First-principles data

## orthorhombic Ba₂Rh₄Ga₂AsP (Amm2, no. 38)
DFT (PBEsol) results
bulk modulus K: 72 GPa

## trigonal Al₃NPAs (P3m1, no. 156), +2% strain applied along the [11̄00] axis
r2SCAN meta-GGA results
calculated band gap: 0.00 eV

## hexagonal YNiCu (P6̄m2, no. 187)
DFT (PBEsol) results
DOS within ~0.2 eV of EF: 0.688 states/eV per atom
average electron speed at the Fermi level: 3.970 10⁵ m/s
direction-averaged Drude plasma frequency: 4.571 eV
unscreened plasma energy in the basal plane: 4.825 eV
c-axis Drude plasma frequency: 4.017 eV
(ρλ)_avg over directions: 11.12 10⁻¹⁶ Ω m²

## orthorhombic Ag₂InGaO₄ (Pnnm, no. 58)
HSE06 hybrid DFT results
calculated minimum vertical band gap: 1.857 eV

## cubic Laves phase NbCo₂, +3% strain applied along the [111] axis
r2SCAN meta-GGA results
remark: without LO-TO splitting
highest-frequency Γ mode without LO–TO splitting: 354 cm^-1

## rhombohedral K₂PbGeBr₆ (R3, no. 146)
DFT-LDA results
remark: doubtful: it relaxed to a cell whose proportions differ from the given one's by over 8%
hole effective mass (harmonic mean over directions): 0.263 m_e
isotropic shear modulus μ (Hill approximation): 6.40 GPa
polycrystalline Young's modulus (Hill): 17.72 GPa
single-crystal elastic constant C11: 39.43 GPa
single-crystal elastic constant C12: 26.15 GPa

## rhombohedral CsRhF₆ (R3̄, no. 148)
SevenNet-0 (machine-learned potential) results
isotropic shear modulus μ (Hill approximation): 5.35 GPa
polycrystalline Young's modulus (Hill): 13.94 GPa
single-crystal elastic constant C11: 21.00 GPa
single-crystal elastic constant C12: 8.94 GPa
single-crystal elastic constant C13: 5.99 GPa
single-crystal elastic constant C33: 22.41 GPa

## cubic RhBiS (P2₁3, no. 198)
DFT (PBEsol) results
isotropic shear modulus μ (Hill approximation): 65.16 GPa
polycrystalline Young's modulus (Hill): 167.4 GPa
single-crystal elastic constant C11: 240.9 GPa
single-crystal elastic constant C12: 73.72 GPa
single-crystal elastic constant C44: 55.12 GPa

## cubic Ra₂TlTaO₆ (Fm3̄m, no. 225)
r2SCAN-L results
calculated minimum vertical band gap: 2.300 eV

## cubic BaSrGa (F4̄3m, no. 216)
HISS results
single-crystal elastic constant C44: 6.16 GPa
isotropic Poisson ratio (VRH): 0.289
polycrystalline longitudinal sound velocity: 2.884 km/s
vt (polycrystal): 1.571 km/s
Debye temperature from elastic constants: 148.6 K

## rhombohedral ordered AlP₀.₅Sb₀.₅ (R3m, no. 160), at 1 GPa
PBEsol on HSE06 bands+SOC results
electron mobility (directional average, 300 K): 356.2 cm²/Vs
electron mobility in the ab plane at room temperature: 377.1 cm²/Vs
c-axis electron mobility at room temperature: 314.4 cm²/Vs

## antiperovskite Gd₃AlC, (001)-plane biaxial strain: -3.6%
HSEsol results
calculated band gap: 0.00 eV

## monoclinic NaTaOCl₄ (C2, no. 5)
HSE06+D3(BJ) results
calculated minimum vertical band gap: 4.151 eV
isotropic shear modulus μ (Hill approximation): 13.29 GPa
polycrystalline Young's modulus (Hill): 33.93 GPa
isotropic Poisson ratio (VRH): 0.277

## SnHg4Se5 (I-4)
B3LYP results
calculated minimum vertical band gap: 1.800 eV

## Ta2GeSi3 (Cm)
MACE-MPA-0 (machine-learned potential) results
mean atomic volume: 15.0 Å^3/atom

## cubic Ca₃Zn (Pm3̄m, no. 221)
HSE06 hybrid DFT results
mean atomic volume: 34.0 Å^3/atom

## monoclinic NbNi₄Ga (C2/m, no. 12), (010)-plane biaxial strain: -1%
r2SCAN meta-GGA results
first-shell Ni bond distance (max.): 2.701 Å
lattice strain perpendicular to the (010) planes: 1.486 %

## CaCuPtSi2 (I-4m2)
DFT (PBEsol) results
DOS within ~0.2 eV of EF: 0.448 states/eV per atom
isotropic shear modulus μ (Hill approximation): 51.91 GPa
polycrystalline Young's modulus (Hill): 135.9 GPa
single-crystal elastic constant C11: 187.2 GPa
single-crystal elastic constant C12: 58.80 GPa
single-crystal elastic constant C13: 95.20 GPa

## monoclinic ordered Sn₀.₅Si₀.₁₂₅Ge₀.₃₇₅ (Cm, no. 8), +1% strain applied along the [001] axis
DFT (PBEsol) results
mean atomic volume: 28.3 Å^3/atom

## monoclinic Zn₅CdS₄Te₂ (Cm, no. 8)
WC results
electron band mass: 0.12 m_e

## GaAl4P5 (I-4m2)
GFN1-xTB (tight binding) results
single-crystal elastic constant C44: 49.33 GPa
isotropic Poisson ratio (VRH): 0.265
Vickers hardness (empirical model): 5.726 GPa
polycrystalline longitudinal sound velocity: 6.812 km/s
vt (polycrystal): 3.855 km/s
Debye temperature from elastic constants: 458.0 K

## monoclinic Mg₂CoZn₂Cu (C2/m, no. 12)
r2SCAN+rVV10 results
formation enthalpy: -0.08 eV/atom

## Pd2In3 (P-3m1)
N12 results
mean atomic volume: 19.9 Å^3/atom

## Mg2ZnO3 (Cc), +2.4% biaxial strain in the (001) plane
DD-r2SCANH results
calculated minimum vertical band gap: 5.518 eV

## monoclinic silver carbonate, (010)-plane biaxial strain: -0.75%
DFT (PBEsol) results
mean atomic volume: 12.2 Å^3/atom
experiment: unstrained Ag2CO3 (P21/m): volume = 12.57 Å³/atom (diffraction)

## monoclinic MoBiAs (C2/m, no. 12)
r2SCAN meta-GGA results
average distance from the Bi site to its 6 nearest neighbors: 3.116 Å

## rhombohedral Pb₂MgSnTe₄ (R3m, no. 160), (112̄0)-plane biaxial strain: +2%
optB86b-vdW results
calculated minimum vertical band gap: 0.786 eV

## tetragonal TaWGeSi₃ (P4mm, no. 99), (100)-plane biaxial strain: -0.8%
DFT (PBEsol) results
mean atomic volume: 14.1 Å^3/atom

## trigonal SrAgZn₂Si₂ (P3̄m1, no. 164)
PET-OMat-S (machine-learned potential) results
mean atomic volume: 19.8 Å^3/atom

## monoclinic LuNbS₄ (C2/c, no. 15)
HSE06 hybrid DFT results
calculated band gap: 0.86 eV

## hexagonal Ga₂Sb (P6₃/mmc, no. 194), -1.2% strain applied along the [0001] axis
DFT (PBEsol) results
uniaxial stress σ (positive in tension): -0.466 GPa

## tetragonal ZnRuAs (P4/nmm, no. 129)
r2SCAN meta-GGA results
phonon-limited basal-plane resistivity at room temperature: 32.52 μΩ cm
ρc (phonon-limited, 300 K): 55.52 μΩ cm
electron-phonon interaction constant lambda: 0.615
conduction-electron mean free path at room temperature: 4.254 nm